TiAl3-type VPt₃
functional: DFT (PBEsol)
energy of formation: -0.46 eV/atom
lab value: formation enthalpy -0.284 eV/atom (direct synthesis calorimetry at 1473 K)

Ti2GeO6 (space group C222)
functional: DFT (PBE)
energy of formation: -2.56 eV/atom

CaGa₄ (space group C2/m)
functional: MACE-MPA-0 (machine-learned potential)
energy of formation: -0.38 eV/atom

TiAsI (space group P3m1)
functional: PET-OMat-S (machine-learned potential)
remark: doubtful: it includes the strain energy of another functional's geometry
energy of formation: -0.58 eV/atom

Ba6SiGeO10 (space group I-42m)
functional: DFT (PBE)
remark: doubtful: it includes the strain energy of another functional's geometry
energy of formation: -2.61 eV/atom

w-BN
functional: r2SCAN meta-GGA
energy of formation: -1.30 eV/atom
lab value: formation enthalpy -262 kJ/mol (w-BN (wurtzitic), 298 K, derived from measured w-BN to h-BN transformation enthalpy, differential scanning calorimetry)

wurtzite SiGe
functional: r2SCAN meta-GGA
remark: doubtful: it includes the strain energy of another functional's geometry
energy of formation: 0.04 eV/atom

PtCuAl₄ (space group I422)
functional: DFT (PBEsol)
energy of formation: -0.45 eV/atom

PtPdSi₂ (space group Pmn2₁)
functional: DFT (PBE)
energy of formation: -0.58 eV/atom

Al₄As₃P (space group Pm3̄m)
functional: PET-OMat-S (machine-learned potential)
energy of formation: -0.22 eV/atom

CaAg (space group Cmcm)
functional: DFT (PBEsol)
energy of formation: -0.31 eV/atom
lab value: formation enthalpy -56 kJ/mol (by solution calorimetry)

CsCl-type VMn
functional: DFT-LDA
energy of formation: -0.33 eV/atom

chalcopyrite LiInSe2 (space group I-42d)
functional: MACE-MPA-0 (machine-learned potential)
energy of formation: -0.89 eV/atom

Ga₆As₂PSb₃ (space group P31m)
functional: PBE+D3(BJ)
remark: doubtful: it includes the strain energy of another functional's geometry
energy of formation: -0.17 eV/atom

Hf₂Sn₂TeS₃Se₄, isolated sheet
functional: RPBE
energy of formation: -0.83 eV/atom

Na₄MgTe₂Cl₂ (space group I4/mmm)
functional: DFT (PBE)
energy of formation: -1.18 eV/atom

Ga2AsSb (space group P3m1)
functional: optB86b-vdW
remark: doubtful: it includes the strain energy of another functional's geometry
energy of formation: -0.17 eV/atom

SnSi₁₁ (space group Cm)
functional: r²SCAN+rVV10
remark: doubtful: it includes the strain energy of another functional's geometry
energy of formation: 0.06 eV/atom

MoSeTe (space group P3̄m1)
functional: PET-OMat-S+D3(BJ) (machine-learned potential)
energy of formation: -0.46 eV/atom

Na₂LiCo₃O₆ (space group C2/m)
functional: DFT (PBE)
energy of formation: -1.37 eV/atom

MoSTe (space group R3m), isolated sheet, layer number N = 1
functional: r²SCAN+D3(BJ)
energy of formation: -0.52 eV/atom

WSTe (space group R3m), isolated sheet, layer number N = 1
functional: PET-MAD-S 1.6 (machine-learned potential)
remark: doubtful: it includes the strain energy of another functional's geometry
energy of formation: -0.42 eV/atom

CdHgTe₂ (space group P3m1)
functional: LAK
remark: doubtful: it includes the strain energy of another functional's geometry
energy of formation: -0.30 eV/atom

Al₄P₃As (space group Amm2)
functional: r2SCAN meta-GGA
remark: doubtful: it includes the strain energy of another functional's geometry
energy of formation: -0.71 eV/atom